Calculated properties

formula, space group, system, method, result, experiment
Cu3 P1, P-3m1, -, DFT-PBEsol, lattice constant a 3.991 Å; lattice constant c 7.136 Å; density 7.476 g/cm³; mean distance to the nearest neighbour 2.330 Å, "a = 4.092, c = 7.186 Å (diffraction); Cu3 P1 (P63cm): density = 7.147 g/cm³"
Co1 I2, -, "ultrathin sheet, lattice parameters set to FeI2 values", DFT-PBEsol, work function 4.7 eV, -